Simulation summary

* YNiPt4 [R3m]: DFT (r2SCAN) average volume per atom 16 A^3/atom
* Li5AgAs2 [R3m, no. 160]: r2SCAN+rVV10 crystallographic density D_x 4.11 g/cc, E_compound − E_competing phases 37 meV atom⁻¹, E_coh 2.82 eV per atom
* Gd2S3-type Sc2O3 [Pnma]: DFT (r2SCAN) average volume per atom 10 A^3/atom; vs experiment: Sc2O3 (Ia-3): volume = 11.89 Å³/atom (296 K, diffraction)
* GdPt2B2C [I4/mmm]: DFT (r2SCAN) average volume per atom 13 A^3/atom
* Y4Rh4Si7 [Cmcm, no. 63]: DFT (r2SCAN) magnetization M 0.0 μ_B/atom
* CuH2F4 [P21/c, no. 14]: DFT (r2SCAN) crystallographic density D_x 3.46 g/cc, E_compound − E_competing phases 24 meV atom⁻¹, E_coh 3.43 eV per atom
* AgSnTe2 [I41/amd, no. 141]: DFT (r2SCAN) crystallographic density D_x 7.15 g/cc, E_compound − E_competing phases 33 meV atom⁻¹, density of states at the Fermi energy 0.44 per eV per atom
* NaRh2B2 [Fddd]: DFT (r2SCAN) ΔH_f -0.3 eV per atom
* Zr2As [I4/mmm, no. 139]: DFT (r2SCAN) magnetization M 0.0 μ_B/atom
* CrSb3O6 [R3c]: r2SCAN+U crystallographic density D_x 5.24 g/cc, E_compound − E_competing phases 171 meV atom⁻¹
* LaMnNiP2 [P4/nmm, no. 129]: r2SCAN+rVV10 crystallographic density D_x 6.08 g/cc, E_compound − E_competing phases 53 meV atom⁻¹, E_coh 5.01 eV per atom, density of states at the Fermi energy 0.50 per eV per atom
* Cs4BaU3O12 [Im-3m]: DFT (r2SCAN) magnetization M 0.0 μ_B/atom
* KNd2NiO5 [P21/c, no. 14]: r2SCAN+U average volume per atom 14 A^3/atom
* Ca5Ti5Ge2F38 [P-1]: r2SCAN+U crystallographic density D_x 2.83 g/cc, E_compound − E_competing phases 7 meV atom⁻¹
* La2ThO5 [R-3m]: DD-r2SCANH with spin-orbit coupling calculated bandgap energy 6.4 eV
* P3BrCl14 [I4/m, no. 87]: r2SCAN+D4 crystallographic density D_x 2.40 g/cc, E_compound − E_competing phases -8 meV atom⁻¹
* LiF [P63/mmc]: DFT (r2SCAN) average volume per atom 8 A^3/atom; vs experiment: LiF (Fm-3m): volume = 8.17 Å³/atom (diffraction)
* rhombohedral LaNiO3, u: 8.9, double counting: following, kelvin: 600: PBEsol+DMFT at 600 K with U = 8.9 eV and no U on the anions DMFT magnetic-ion character of the band-edge states (lesser of the two edge values, 0 if there is no gap or a broad band defines it) 0.0 %
* infinite-layer BaCuO2: DFT (r2SCAN) ΔH_f -1.8 eV per atom
* Li4Ge7O16 [R-3m]: DFT (r2SCAN) magnetization M 0.0 μ_B/atom
* Rb3AuSe2 [Ibam, no. 72]: DFT (PBE) average volume per atom 42 A^3/atom
* Ca3In2Te4 [P-3m1, no. 164]: DFT (r2SCAN) calculated direct band gap 1.30 eV
* Rb3Cr4O12 [R3, no. 146]: r2SCAN+U ΔH_f -1.9 eV per atom
* Al4CO4 [Cmc21]: hybrid DFT (HSE06) calculated direct band gap 5.31 eV
* Sr2ScPaO6 [P21/c, no. 14]: DFT (PBE) ΔH_f -3.4 eV per atom
* La2Rh3Ge5 [Ibam, no. 72], compare: mixture: PBEsol against the same mixture PBEsol energy relative to the mixture of competing phases -13 meV atom⁻¹
* BiOF [P1, no. 1]: hybrid DFT (HSE06) ΔH_f -1.6 eV per atom
* Hf2Te [C2/m, no. 12]: r2SCAN+rVV10 magnetization M 0.0 μ_B/atom
* pyrite-type OsS2 [Pa-3, no. 205]: DFT (PBE) magnetization M 0.0 μ_B/atom
* Li4NiTeO6 [C2/m, no. 12]: DFT (r2SCAN) crystallographic density D_x 4.80 g/cc, E_compound − E_competing phases 21 meV atom⁻¹, E_coh 4.32 eV per atom
* Zn3MnS4 [I-42m]: DFT (r2SCAN) crystallographic density D_x 3.91 g/cc, E_compound − E_competing phases 15 meV atom⁻¹, E_coh 3.43 eV per atom
* NaPdF6 [R-3, no. 148]: DFT (r2SCAN) maximum on-site magnetic moment 0.36 Bohr magnetons, magnetization 0.11 T, Fermi-level spin polarization magnitude 100 %, magnetic energy difference ΔE = E_other − E_FM (lowest-energy other order) 15 meV per magnetic atom